1. WTa2S2Se2Te2 in P3m1: DFT (r2SCAN) electronic density of states near the Fermi level (within about 0.4 eV) 0.556 states/eV per atom
2. Rh7Ni5 in Pmm2: hybrid DFT (HSE06) electronic density of states near the Fermi level (within about 0.4 eV) 0.537 states/eV per atom, spin polarization ratio near the Fermi energy -9.60 %, largest single-site spin moment (m_max) 1.279 μB
3. Ta4W3Ru in Fmmm: DFT (PBEsol) electronic density of states near the Fermi level (within about 0.4 eV) 0.491 states/eV per atom, energy difference ΔE with respect to the Pmmm ordered configuration -0.597 meV/atom
4. Ga8N7Sb in I-42m: DFT (PBEsol) electronic density of states near the Fermi level (within about 0.4 eV) 0.100 states/eV per atom
5. ferberite (iron tungstate), +2.25% (001) biaxial strain, out-of-plane dimension fixed: DFT (r2SCAN) electronic density of states near the Fermi level (within about 0.4 eV) 0.386 states/eV per atom, spin polarization ratio near the Fermi energy -99.40 %, largest single-site spin moment (m_max) 3.702 μB, strain energy per atom 10.99 meV/atom, mean in-plane stress σ∥ (positive = tensile) 7.280 GPa [measured: unstrained FeWO4 (P2/c): ordered moment 4.75 μB (for Fe, 30 K, neutron powder diffraction)]
6. Pt6Mn5Cu in C2/m: DFT (PBEsol) (remark: not the ground state) electronic density of states near the Fermi level (within about 0.4 eV) 0.820 states/eV per atom, spin polarization ratio near the Fermi energy 3.49 %, largest single-site spin moment (m_max) 3.690 μB
7. ZrPt2In in P4_2/mmc: DFT (PBEsol) electronic density of states near the Fermi level (within about 0.4 eV) 0.652 states/eV per atom
8. yttrium disilicide in C2/c, same cell size and shape as NpSi2: rVV10+SOC electronic density of states near the Fermi level (within about 0.4 eV) 0.433 states/eV per atom